fergusonite yttrium orthoniobate, ε_biax = -0.75% in the (010) plane | HSE06 | calculated smallest direct gap: 5.468 eV | ΔE vs. the undeformed cell: 1.713 meV atom⁻¹ | mean in-plane normal stress in the tension-positive convention: -2.738 GPa; vs experiment: unstrained YNbO4 (monoclinic fergusonite, C2/c): band gap = 4.56 eV (powder, 300 K, diffuse reflectance)
tetragonal BaSb2Nb2O9 (space group I4/mmm) | rev-vdW-DF2 | calculated smallest direct gap: 1.837 eV
monoclinic K2FeO2F4 (space group C2/m) | HSE06 | calculated smallest direct gap: 2.751 eV
trigonal MoInO4 (space group P-3m1) | DD-r2SCANH | calculated smallest direct gap: 5.934 eV
monoclinic La6SbPO6 (space group Cm) | GW (G0W0 from r2SCAN) | calculated smallest direct gap: 1.930 eV
α-divanadium pentoxide, +4.5% [001]/[010] shear strain | DD-RSH-CAM | calculated smallest direct gap: 4.593 eV; vs experiment: unstrained V2O5 (Pmmn): smallest direct gap = 2.3 eV (powder, diffuse reflectance)
rhombohedral Ca3Sc4O9 (space group R3) | HSE06 | calculated smallest direct gap: 5.796 eV
CaCdC2O6 (space group R-3) | HSE06 | calculated smallest direct gap: 6.317 eV | median of the optical transition energies: 12.90 eV